Task: estimate the rVV10 result for Mg₂Al₂Te₄Se (No. 164) (+1% uniaxial strain along [1-100], other dimensions held).
Answer: calculated E_g 0.6 eV

Q: What does optB86b-vdW+U give for ZnSb₂Te (No. 160) (remark: doubtful: the gap is so narrow that the bands may be crossed or inverted)?
A: The calculated E_g is 0.1 eV.

Q: What does HSE give for ordered Sn₀.₄Ge₀.₂Si₀.₄ (No. 166) (+1.6% biaxial strain in the (0001) plane) (remark: doubtful)?
A: The calculated E_g is 0.3 eV.

Q: What does r²SCAN+SOC give for CuGePAs (R3m)?
A: The calculated E_g is 0.0 eV.

Task: estimate the B1WC result for Ga₂AlN₃ (No. 156).
Answer: calculated E_g 3.5 eV
In experiments on Ga2AlN3 (alloy, P63mc), the band gap is 4.09 eV (film, photoluminescence peak).

Q: What does HSEsol give for In3GaTe2S2 (Cm)?
A: The calculated E_g is 1.2 eV.

Task: estimate the HISS+SOC result for In5P4Sb (Imm2) (-3.6% biaxial strain in the (100) plane, other dimensions held).
Answer: calculated E_g 1.6 eV

Task: estimate the HSE result for Be₂Ge₂BiSb₃ (No. 5).
Answer: calculated E_g 0.4 eV